Calculated properties

Crystal & Space group & System & lab value & Theory & Remark & Result \\
\hline
Al2Ir3Y & P6/mmm & - & - & LDA & - & density of states within about 0.4 eV of the Fermi level 0.607 states/eV per atom \\
Ti8Ag4Al19Fe & I4/mmm & - & - & r²SCAN & - & density of states within about 0.4 eV of the Fermi level 0.422 states/eV per atom; spin polarisation near the Fermi level -2.77 %; largest spin moment on one atom 2.652 μB \\
AgCu4NiIr & Cm & - & - & MACE-MPA-0 (machine-learned potential) & - & energy of formation 0.16 eV per atom \\
AlTa2C MAX phase & P6_3/mmc & - & - & PBEsol & - & density of states within about 0.4 eV of the Fermi level 0.309 states/eV per atom \\
Sn2NiRuTa2 & I-42d & Ru-site Co (Co_Ru), 1 out of 4 & - & r²SCAN & - & calculated widest gap near the Fermi level 0.494 eV; calculated gap between filled and empty levels 0.000 eV \\
V4GaPb & P4/mmm & - & - & r²SCAN & - & lattice constant a 3.219 Å; lattice constant c 8.785 Å; density 8.768 g/cm³; mean distance to the nearest neighbour 2.614 Å; mean distance from Pb to its 14 nearest neighbours 2.985 Å \\
Zn6Ag5Au & Cmmm & Zn-site Al (Al_Zn) (next to 6 Ag and 2 Au), 1 out of 18 & - & PBEsol & - & substitution energy -0.20 eV \\
Pb3Se2S & Cmcm & - & - & HSE06 & - & energy of formation -0.53 eV per atom \\
Mo2S3Te & - & sheet & - & HISS & doubtful & ionization potential 6.68 eV \\
AuV4C3 & P6_3/mmc & - & - & HSE06 & - & density of states within about 0.4 eV of the Fermi level 0.387 states/eV per atom \\
CuRh3Mg4(100) slab & I4/mmm & d_slab = 10.9 Å & - & r²SCAN+rVV10 & doubtful: it includes the strain energy of another functional's geometry & surface energy 1.75 J/m² \\
CuPdSr3 & - & thin film exposing the (010) face, ca. 8 Å thick, in the ordered crystal's own setting, outermost Sr sites occupied by Ba & - & optB88-vdW & - & work function 2.63 eV \\
CuTlS & P4/nmm & S-site Cl (Cl_S), 1 out of 8 & - & SCAN & - & calculated widest gap near the Fermi level 0.327 eV; calculated gap between filled and empty levels 0.000 eV \\
Ru2MnNb & P4/mmm & - & - & r²SCAN & - & density of states within about 0.4 eV of the Fermi level 0.517 states/eV per atom; spin polarisation near the Fermi level 52.41 %; largest spin moment on one atom 3.648 μB \\
Fe2UB6 & Immm & - & a = 3.137, b = 6.181, c = 8.225 Å (single crystal, single-crystal X-ray diffraction, on the paper's own axes) & PBEsol & - & lattice constant a 3.094 Å; lattice constant b 6.026 Å; lattice constant c 8.162 Å \\
Ti6O & C2/m & - & - & PBEsol & - & density of states within about 0.4 eV of the Fermi level 0.894 states/eV per atom \\
scandium orthoaluminate(010) slab & P2_1/m & d_slab = 11.3 Å & - & PBEsol & - & ionization potential 5.47 eV \\
Ag12Au4FeMn & P-1 & - & - & PBEsol & - & volume 16.4 Å³ per atom \\
LiF2H & R-3m & neutral F vacancy (V_F), 32-site supercell, all Δμ = 0 relative to the elemental phases & - & HSE06 & doubtful: it includes the strain energy of another functional's geometry & defect formation energy 6.53 eV \\
MgVO3 & Cmcm & (110) surface, 18.6 Å film & - & PBEsol & - & largest spin moment on one atom 0.754 μB \\
NiCoRu2(11-20) slab & R-3m & d_slab = 6.5 Å & - & r²SCAN & - & calculated band gap 0.00 eV \\
IrIn3 & Cmcm & - & - & optB88-vdW & - & density of states within about 0.2 eV of the Fermi level 0.392 states/eV per atom \\
W2Mo & Cmmm & neutral W vacancy (next to 4 Mo and 4 W), 24-atom cell, W-rich & - & PBEsol & - & defect formation energy 3.51 eV \\
Zr2HfSe3TeS2 & Cm & - & - & r²SCAN-L & doubtful: it includes the strain energy of another functional's geometry & energy of formation -1.49 eV per atom \\
AlZnNi4(100) slab & C2/m & d_slab = 7.6 Å & - & HISS & - & density of states within about 0.2 eV of the Fermi level 0.514 states/eV per atom \\
SnZrMg(001) slab & P4/nmm & d_slab = 7.8 Å & - & r²SCAN+rVV10 & - & work function 4.23 eV \\
SnIn2YSe4 & P2/m & neutral Se-on-Sn antisite defect (Se_Sn), 32-site supercell, all Δμ = 0 relative to the elemental phases & - & WC & doubtful: it includes the strain energy of another functional's geometry & defect formation energy 1.40 eV \\
B2 GaCo & - & Ga-site Cd (Cd_Ga), 1 out of 16 & - & PBEsol & - & lattice constant a 2.855 Å; mean distance from the doped site to its 8 nearest neighbours 2.556 Å; change in volume per atom 1.568 % \\
RhIr2 & - & thin film exposing the (001) face, thickness ≈ 11 Å, Au substituted for the outermost Rh & - & LDA & - & density of states within about 0.2 eV of the Fermi level 1.236 states/eV per atom \\
GaCu2Y3Mg3 & P-62m & Mg-site Li (Li_Mg), 1 out of 9 & - & r²SCAN+D3(BJ)-ATM & - & density of states within about 0.4 eV of the Fermi level 0.659 states/eV per atom \\
LaSrSi4(100) slab & I-4m2 & d_slab = 8.7 Å & - & HISS+SOC & - & calculated band gap 0.00 eV \\
CaZnSn & Cmc21 & - & - & r²SCAN & - & density of states within about 0.4 eV of the Fermi level 0.106 states/eV per atom \\